Simulation summary

* Ba₃Si₆N₂O₁₂ [P-3, trigonal], +2% uniaxial strain parallel to [1-100]: PET-MAD-S 1.6 (machine-learned potential) volume 13.9 Å³ per atom
* CdZn₂S₃ [I-4m2, tetragonal], biaxially strained by -2% in the (001) plane: PBE+D3(BJ) volume 21.0 Å³ per atom
* Sr₂TiNbO₆ [P4/mmm, tetragonal], biaxially strained by +1.5% in the (001) plane: DFT (PBEsol) strain normal to the (001) plane -0.774 %
* KRbAu₂O₄ [Amm2, orthorhombic]: DFT-LDA (remark: doubtful: it relaxed to a cell whose proportions differ from the given one's by over 8%) volume 18.3 Å³ per atom
* KBH8O7 [P-1]: MACE-MPA-0+D3(BJ) (machine-learned potential) volume 9.7 Å³ per atom
* cubic perovskite SrNbO3 [Pm-3m], -1.5% uniaxial strain along [110], other dimensions held: DFT (PBE) lowest optical phonon at the zone centre (negative if imaginary) 85.32 cm⁻¹
* beta-Si₃N₄, biaxially strained by +0.5% in the (0001) plane: DFT (PBE) theoretical band gap 4.40 eV [lab value: unstrained Si3N4 (amorphous): band gap = 5.0 eV (298 K)]
* cubic perovskite PbTiO₃, relaxed from Pm-3m: DFT-LDA bulk modulus 207 GPa [lab value: PbTiO3 (tetragonal perovskite, P4mm): bulk modulus = 82.4 GPa (Birch-Murnaghan fit, K0' assumed 4.0, X-ray diffraction compression)]
* Pb₄Sn₂Nb₂O₁₃ [Imm2, orthorhombic]: DFT (PBE) (remark: doubtful: it includes the strain energy of another functional's geometry) energy of formation -1.78 eV per atom
* Sc₂LuAlO₆ [P-6m2, hexagonal], under 6 GPa pressure: r2SCAN meta-GGA lattice constant a 3.391 Å, lattice constant c 11.62 Å, density 5.565 g/cm³, mean distance to the nearest neighbour 1.987 Å, shortest distance from Al to its first shell of neighbours 1.783 Å, longest distance from Al to its first shell of neighbours 1.958 Å
* LaIr3 [R-3m], +3% uniaxial strain along [1-100]: vdW-DF-cx (remark: doubtful: the cells may differ in a second way, such as a distortion that only some of them made, so their differences needn't come from the stated change) density of states within about 0.4 eV of the Fermi level 0.898 states/eV per atom
* Ge₅Si₉ [R3m, rhombohedral]: GFN1-xTB (tight binding) (remark: doubtful: the gap is so narrow that the bands may be inverted) mean electron mass 0.29 electron masses
* TaS2, sheet: DFT-LDA density of states at the Fermi level 0.485 states/eV per atom
* Li3VO4 [Pnma]: DFT (PBEsol) volume 10.8 Å³ per atom [lab value: Li3VO4 (Pmn21): volume = 10.65 Å³/atom (diffraction)]
* Nb₃V₃Mn₂ [R3m, rhombohedral]: PET-OMat-S (machine-learned potential) (remark: without LO-TO splitting) top optical phonon 274 cm⁻¹
* hcp Pd [P6₃/mmc, hexagonal], initial structure: hcp: GFN1-xTB (tight binding) bulk modulus 149 GPa [lab value: Pd (fcc, Fm-3m): bulk modulus = 180.8 GPa]